DFT results

- YRuVO₆ (space group P1̄, No. 2): r2SCAN meta-GGA formation energy per atom -2.46 eV atom⁻¹
- V8WGe (space group R-3m), no spin: r2SCAN meta-GGA shear modulus μ 54.3 GPa, Young's modulus (Y) 150 GPa
- Sc3Fe2 (space group P4132): r2SCAN meta-GGA magnetization M 0.49 μ_B/atom
- Ti₂C (dititanium carbide) (space group Fd3̄m, No. 227), (111)-oriented surface: r2SCAN meta-GGA surface energy γ 2.47 J m⁻²
- Sc₃InSe₄ (space group Pm, No. 6): r2SCAN+rVV10 formation energy per atom -1.71 eV atom⁻¹
- Bi2NiHfO6 (space group P21/c): HSE06+D3 computed band gap 4.06 eV
- La₅RuTl₂ (space group Pbam, No. 55): r2SCAN meta-GGA bulk elastic modulus 46 GPa
- InAl2TiO6 (space group P-1): r2SCAN+U (remark: the magnetic order is undecided) magnetization M 0.10 μ_B/atom
- ZnV₄S₈ (space group F4̄3m, No. 216): r2SCAN meta-GGA shear modulus μ 46 GPa, Young's modulus (Y) 116 GPa
- Mn₂₄Pd₅ (space group C2, No. 5): r2SCAN meta-GGA bulk elastic modulus 91 GPa
- Mg₄BeSi₅F₃₀ (space group R3̄, No. 148): r2SCAN meta-GGA shear modulus μ 48 GPa, Young's modulus (Y) 103 GPa
- Mg₂In₅Sb₇ (space group Imm2, No. 44): r2SCAN+rVV10 mass density 5.10 g/cm³, energy above the convex hull of competing phases 101 meV atom⁻¹, atomization energy per atom 2.75 eV atom⁻¹, total density of states (TDOS) at E_F 0.40 per eV per atom
- Sr₃NiPd₅ (space group P3̄m1, No. 164): r2SCAN meta-GGA volume 19.6 Å3/atom
- Fe₅ZnN₂ (space group Cmmm, No. 65), double counting: fixed, bands: r2scan, kelvin: 600: r2SCAN+DMFT at 600 K with a fixed double counting magnetic-ion share of the DMFT DOS at the gap edge where that share is smaller (0 if gapless or if a wide band sets the gap) 0.00 %
- FeInHf₂O₆ (space group P2₁/c, No. 14): r2SCAN+U largest local moment 3.42 μ_B, μ_0M 0.00 T, ferromagnetic stabilization energy relative to the lowest competing magnetic order -27 meV per magnetic atom
- Au3Ga4Al2 (space group P-3m1), (20-21) surface: r2SCAN meta-GGA surface energy γ 1.00 J m⁻²
- InZr₂SiN₅ (space group Pnma, No. 62): r2SCAN meta-GGA volume 12.5 Å3/atom
- Zr₄CoPd₄Sn₄ (space group P4̄3m, No. 215), j: 0.55, double counting: fixed, bands: r2scan, kelvin: 600: r2SCAN+DMFT at 600 K with J = 0.55 eV and a fixed double counting magnetic-ion share of the DMFT DOS at the gap edge where that share is smaller (0 if gapless or if a wide band sets the gap) 0.00 %
- Pd12Ag6Hg14Cd15S10 (space group P-4m2): r2SCAN+rVV10 volume 20.4 Å3/atom
- LaBO3 (space group R3m): HSE06 hybrid DFT computed band gap 5.69 eV
- Ti₂VN₃ (space group Immm, No. 71): PBEsol+DMFT at 600 K with a fixed double counting magnetic-ion share of the DMFT DOS at the gap edge where that share is smaller (0 if gapless or if a wide band sets the gap) 0.00 %
- Ca3NbO5 (space group P21/c): r2SCAN meta-GGA mass density 4.14 g/cm³, energy above the convex hull of competing phases 79 meV atom⁻¹
- SrMn3O4 (space group P-43m): r2SCAN+U magnetisation μ₀M with spins free to rotate 0.00 T, net magnetisation per magnetic atom with non-collinear spins allowed 0.00 μ_B
- ZrMnSi (space group P6̄2m, No. 189): r2SCAN meta-GGA bulk elastic modulus 128 GPa
- Cu₁₅O₁₂(AsO₄)₂ (space group P1, No. 1): r2SCAN meta-GGA magnetization M 0.00 μ_B/atom
- Zn2BeIn4Te9 (space group C2), (42-3) surface: r2SCAN+rVV10 surface energy γ 0.48 J m⁻²
- YCoMnF₇ (space group Pnma, No. 62): r2SCAN+U largest local moment 4.33 μ_B, μ_0M 0.18 T, ferromagnetic stabilization energy relative to the lowest competing magnetic order -9 meV per magnetic atom
- V₂SiO₄ (space group Fddd, No. 70): r2SCAN+U mass density 4.23 g/cm³, energy above the convex hull of competing phases 156 meV atom⁻¹
- Al2Te2S (space group Imm2): r2SCAN+rVV10 formation energy per atom -0.74 eV atom⁻¹
- CuSiO3 (space group P21/c): r2SCAN+U magnetization M 0.00 μ_B/atom
- PbCrO₄ (lead chromate) (space group Pnma, No. 62): r2SCAN+rVV10 computed band gap 2.09 eV [experiment: PbCrO4 (monazite, monoclinic P21/n, P21/c): band gap = 2.3 eV (optical absorption)]
- ilmenite-type magnesium metagermanate: r2SCAN meta-GGA clamped-ion dielectric permittivity ε(∞) 3.38, frequency of the lowest Γ-point optical mode 204 cm⁻¹, top of the phonon spectrum at Γ with the LO–TO correction applied 758 cm⁻¹